DFT results

| Compound | Space group | Case | Functional | Result | lab value |
|---|---|---|---|---|---|
| tetragonal CHN | - | under 3 GPa pressure | HSE06+D3 | lowest q = 0 optical phonon frequency ν_opt (minus sign if imaginary) 266.8 cm^-1 | - |
| chalcostibite CuSbS2 | Pnma | -1.5% uniaxial strain along [100] | GGA-PBEsol | lowest q = 0 optical phonon frequency ν_opt (minus sign if imaginary) 29.37 cm^-1; Tr(κL)/3 at room temperature 3.172 W/mK; orientation-averaged phonon thermal conductivity at room temperature for isotopically pure material 3.183 W/mK | unstrained CuSbS2 (Pnma): thermal conductivity 1.5 W/(m K) (300 K) |